Zn3Al [No. 187] / MACE-MPA-0 (machine-learned potential) / atomic volume 15.7 A^3/atom
Mg4CdZnO6 [No. 6] / mBEEF / E_f -2.34 eV per atom
ordered Cd0.5Zn0.5O [No. 122] / PBEsol / atomic volume 13.7 A^3/atom
CuAl7 [C2/m] / HISS+SOC / electronic density of states near the Fermi level (within about 0.2 eV) 0.296 states/eV per atom
In2BiSb3Te2 [P1] / PET-OMat-S (machine-learned potential) / transverse sound velocity v_t of the polycrystalline aggregate 1.416 km s⁻¹ / Debye temperature from elastic constants 146.4 K
Al3NPAs [No. 44] / revTPSS / electron band mass 0.18 m0
Sc4As3Se [No. 65] / MACE-MPA-0 (machine-learned potential) (remark: without LO-TO splitting) / maximum zone-center phonon frequency (no LO-TO splitting) 249 cm⁻¹
PdNiSi [No. 129] / BEEF-vdW / atomic volume 13.0 A^3/atom
Ca2SbBr [No. 123] / revM11 / theoretical energy gap 4.81 eV
BaSnF6 [No. 166] / HSE06 / theoretical smallest valence-to-conduction band gap at the same k-point 7.506 eV
HfMoSe3Te [No. 156], cell parameters taken from TiMoSe3Te / r2SCAN+rVV10 / minimum optical phonon frequency ω_min at the Γ point (imaginary modes negative) 23.09 cm⁻¹
HfZr2O6 [No. 8] / HSE06+BSE / binding energy E_bind of the lowest momentum-direct exciton 0.848 eV / refractive index at 589 nm including excitonic effects 2.082
CuBi2CrO6 [No. 12] / PET-OMat-S (machine-learned potential) (remark: doubtful: it relaxed to a cell whose proportions differ from the given one's by over 8%) / atomic volume 12.9 A^3/atom
ordered BaZn2AlSi0.5Ge0.5 [No. 38], -1.5% [001] uniaxial strain / PET-MAD-S 1.6 (machine-learned potential) / atomic volume 21.5 A^3/atom
Ga2AlNP2 [I-4m2], -3.6% biaxial strain in the (001) plane, other dimensions held / HSE06 / theoretical smallest valence-to-conduction band gap at the same k-point 1.406 eV
LiNbO3-type ZnSnO3 [R3c] / HSE06 / atomic volume 11.2 A^3/atom
MgAs2O6 [No. 12] / PBEsol / atomic volume 12.5 A^3/atom
AlP [No. 136], under biaxial strain of +3% in the (100) plane / GW (G0W0 from PBE) / theoretical smallest valence-to-conduction band gap at the same k-point 2.158 eV; vs experiment: unstrained AlP (zincblende, F-43m): smallest direct gap = 3.63 eV (at zone centre, extrapolated to 0 K)
ordered AgIn0.5Ga0.5Te2 [No. 82], at 4 GPa / GW (G0W0 from HSE06) / theoretical smallest valence-to-conduction band gap at the same k-point 1.591 eV; vs experiment: AgIn0.5Ga0.5Te2 (alloy, I-42d): band gap = 1.16 eV (film, 295 K, optical absorption edge)
LuAl2GaN4 [No. 25] / PET-MAD-S 1.6 (machine-learned potential) (remark: without LO-TO splitting) / maximum zone-center phonon frequency (no LO-TO splitting) 727 cm⁻¹
hcp Ni [P63/mmc] / PBEsol+DMFT / long-time d-shell moment in the paramagnet (maximum over sites) 0.338 Bohr magnetons / instantaneous d-shell moment (maximum over sites) 1.041 Bohr magnetons / mass enhancement factor 2.330
W5NbRh2 [No. 115] / r²SCAN / atomic volume 15.7 A^3/atom
RbPbIrH6 [F-43m] / SevenNet-0 (machine-learned potential) / minimum optical phonon frequency ω_min at the Γ point (imaginary modes negative) 16.97 cm⁻¹
ordered Ba0.5Sr0.5TaO3 [No. 123], under +2.4% shear between [001] and [110] / PBEsol / λ_e-ph 0.232 / conduction-electron mean free path at 300 K 16.12 nm
Cu2TeI2Br4 [No. 2] / HSE06+D3(BJ) / atomic volume 29.0 A^3/atom
MgZr2Rh [P4mm] / HSE06 / electronic density of states near the Fermi level (within about 0.2 eV) 0.385 states/eV per atom / ⟨v_F⟩ 4.891 10⁵ m/s
AgMn2GaTe4 [I-42m] / HSE06 (remark: not the ground state) / largest atomic spin magnetic moment 4.658 Bohr magnetons
CaAl2Ge2O8 [No. 147] / HSE06 / electron band mass 0.44 m0
Ba2TiMnO6 [Fm-3m] / PBEsol (remark: not the ground state; without LO-TO splitting) / maximum zone-center phonon frequency (no LO-TO splitting) 713 cm⁻¹
ordered Sr1.5Ca0.5NF [No. 166] / PBEsol / E_f -1.96 eV per atom
Ba2SrCdS4 [No. 10] / PBEsol / E_f -1.70 eV per atom
LaAu2ZnGe [No. 119] / PET-OMat-S (machine-learned potential) / bulk elastic modulus 88 GPa